hydrogen-covered Si(001) with a (2×1) reconstruction, reaction Ga(CH3)3(g) + H* → Ga(CH3)2* + CH4(g) (exchange with a surface group; the two bonds swap partners) at a surface Si atom, 2.36 nm² cell / HSE06-D3(BJ)//r²SCAN+rVV10 (remark: its k-points omit Γ, so the gap may be too wide) / calculated E_gap (thin slab, incl. surface states, before reaction): 2.41 eV / vacuum-aligned highest occupied eigenvalue of the initial slab: -5.63 eV / E_LUMO − E_vac of the slab before reaction: -3.22 eV / calculated band gap of the thin slab at the transition state (surface states included): 2.40 eV / calculated thin-slab band gap with surface states for the product surface after any gaseous product has desorbed: 2.40 eV / E_HOMO (slab, vs. vacuum, after reaction, any gas product removed): -5.49 eV
clean Mo(110), recoil ejection of Mo from the surface, kick along the outward normal to the Mo atom, which has 10 Mo-Mo bonds to the surface and is outermost, 0.84 nm² cell at 0 K, one trajectory after a recoil of 8.041 eV / r²SCAN molecular dynamics / height of the Mo atom above its initial position at 138.38 fs: 3.58 Å / height of the Mo atom above its initial position at 174.38 fs: 4.06 Å / height of the Mo atom above its initial position at 216.38 fs: 4.54 Å
V_O defect in amorphous In-Zn oxide, In/Zn = 1/1, 162-atom sample no. 5 / HISS (remark: a learned potential made the glass; not checked against measurements; corrected for the glass's own relaxation) / CTL (+2/0) depth from the CBM, most stable site at each charge: -0.18 eV
gaseous SbCl3(NH3) / PBE0-D3(BJ) / shortest Sb–Cl bond distance between the central atom and a ligand: 2.356 Å / r_max(Sb–Cl), central atom to ligand: 2.383 Å / d_Sb-N (central atom-ligand bond): 2.669 Å / intrinsic atomic orbital (IAO) charge of the central Sb atom: 1.08 e / Bader partial charge on the Sb centre: 1.64 e
clean Ru(0001), band of the bend of CH bonded to two C and Ru (mixed with the bend of NH bonded to C and Ru; the 3rd highest in wavenumber of 7 such; one mode per cell) at the reacting site after the step aniline → NHPh* + H* (aniline dissociates at a bond to H), 1.0 nm² cell / r²SCAN+rVV10 (remark: not checked against measurements; the product may have lower forms) / out-of-plane IR intensity per cell: 0.2 km/mol
an N vacancy near the interface of Si3N4 on the polar faces of Al0.25Ga0.75N, 0.8 Å into the Al0.25Ga0.75N from interface 2, the N face, (000-1), of Al0.25Ga0.75N against Si3N4, at a site bonded to 3 Ga + 1 Si / HSE (remark: one site in one model; a metastable level; this method missed its lab check) / ε(+3/+2) − E_VBM, Al₀.₂₅Ga₀.₇₅N: 1.00 eV / trap depth below the Al₀.₂₅Ga₀.₇₅N conduction band edge, +3/+2 transition: 2.72 eV / (+3/+2) charge transition level above the a-Si₃N₄ VBM: 0.52 eV / depth of the (+3/+2) defect level below the conduction band edge of amorphous Si₃N₄: 3.93 eV / ε(+2/+1) − E_VBM, Al₀.₂₅Ga₀.₇₅N: 0.49 eV / trap depth below the Al₀.₂₅Ga₀.₇₅N conduction band edge, +2/+1 transition: 3.24 eV
gas-phase reaction SiCl(NH2)3 → Si(NH2)3 + Cl / a collision-limit estimate on ωB97M(2)//PBE0-D3(BJ) (remark: not checked against measurements) / log₁₀ of the upper-bound high-pressure-limit rate coefficient in s⁻¹ at 200 °C: -38.1 / log₁₀ of the upper-bound high-pressure-limit rate coefficient in s⁻¹ at 300 °C: -28.5 / log₁₀ of the upper-bound high-pressure-limit rate coefficient in s⁻¹ at 400 °C: -21.7
single gas-phase pair of neutral Cl and Xe atoms, lowest electronic state found, spin-unrestricted / scalar-relativistic r²SCAN / N↑ − N↓ at 1.3 Å separation: 1 / N↑ − N↓ at 1.4 Å separation: 1 / N↑ − N↓ at 1.5 Å separation: 1 / N↑ − N↓ at 1.6 Å separation: 1 / N↑ − N↓ at 1.8 Å separation: 1 / N↑ − N↓ at 2 Å separation: 1
SiHI3 adsorbed on Si-terminated TaSi2(10-12) / rev-vdW-DF2 / ΔZPVE on adsorption: -0.02 eV / net Bader charge of the adsorbate: -0.06 e / adsorbate-induced work function change, one adsorbate per 1.53 nm²: -0.21 eV / top harmonic vibrational frequency of the adsorbed species: 1818 1/cm
β-MgPd3 in Pm-3m, r2SCAN structure / HSE / ρ₀λ product (constant mean free path approximation): 9.26 ×10⁻¹⁶ Ω m²
1T-HfTe2 in P-3m1 / r²SCAN (remark: without dispersion, so weakly bound layers or chains may lie too far apart; the lattice has imaginary phonons at 295 K in one or more functionals) / lattice parameter a: 4.009 Å / lattice parameter c: 7.011 Å; vs experiment: a = 3.951, c = 6.658 Å
amorphous oxide with a metal composition of In:Ga:Zn = 4:2:3, In atom (neighbours O at 2.08, 2.13, 2.14, 2.16 and 2.18 Å; nearest metal In at 3.24 Å; 2.47 Å from the defect) at an O vacancy (charge +2; the missing O was bonded to 1 In, 1 Ga and 2 Zn; nearest metals Zn at 2.1 Å, In at 2.5 Å, Ga at 2.6 Å, Zn at 2.7 Å and Zn at 3.5 Å) / r²SCAN ΔSCF (remark: not checked against measurements; a learned potential made the glass; includes a lasting rearrangement of the glass; without the cell's charged background, about 0.2 eV higher per unit of positive charge) / In 3d BE shift vs. mean In BE of the defect-free film: 0.36 eV
gaseous ZrF2(NMe2)2, name: bis(dimethylamido)difluorozirconium / ωB97M-V//ωB97X-D3(BJ) (remark: not checked against measurements) / IP_vert: 8.39 eV / adiabatic ionization energy: 7.65 eV
Sn-doped GaAs (F-43m, 6.9×10²⁰ cm⁻³, 3.12% of Ga sites substituted), periodic array of neutral dopants, at the undoped r2SCAN lattice, no spin-orbit coupling / TASK on r²SCAN geometries (remark: not checked against measurements; the sampled k-points may miss some valleys) / E_F − E_CBM: 0.604 eV
H⁻ production by DEA to gas-phase P₂H₄ with PH₂PH as the neutral fragment, parent molecule: diphosphane / r²SCAN-D4//ωB97X-D3(BJ) (remark: not checked against measurements) / thermochemical threshold at 0 K: 2.48 eV
Mn impurity at the fcc-Cu Σ13(320)[001] STGB, one solute atom per 0.69 nm² / RPBE (remark: only its sign in r2SCAN was checked against measurements) / Rice-Wang ΔW_sep per solute, most favorable free-surface site on either side of the fracture (< 0 embrittling): 0.33 eV